| compound | symmetry | case | method | result | expt. |
|---|---|---|---|---|---|
| Ba3SSe2 | P-3m1 | - | vdW-DF3-opt2 | average volume per atom 35 Å³ per atom | - |
| Ga2AlBSb4 | P-42m | - | HSE06 hybrid DFT | ρ_calc 5.310 g/cm3; average nearest-neighbor distance 2.462 Å; cell length a 5.934 Å; c lattice constant 5.899 Å; avg. 1NN shell distance (Sb site) 2.354 Å | - |
| SnGe3S4 | Pm | (001) in-plane biaxial strain of -2.4% | rVV10 | theoretical VBM–CBM gap 0.7 eV | Ge0.75Sn0.25S (Pnma): band gap = 1.4 eV (nanostructure, diffuse reflectance) |
| Li4Co | I4/m | - | HSE06 hybrid DFT | ΔE_f 0.1 eV atom⁻¹ | - |
| BaBeAsH | P3m1 | - | DFT (PBEsol) | m_e* 1.30 m0 | - |
| CaIn2SnO6 | R3 | (10-10) in-plane biaxial strain of +1.5% | MS-PBEl | theoretical VBM–CBM gap 2.0 eV | - |
| wurtzite-derived beta-copper gallium oxide | - | - | B1WC | theoretical E_g^dir 1.243 eV | band gap = 1.47 eV (powder, diffuse reflectance absorption edge) |
| Nb2CuSn | P4/mmm | - | LAK | ΔE_f -0.1 eV atom⁻¹ | - |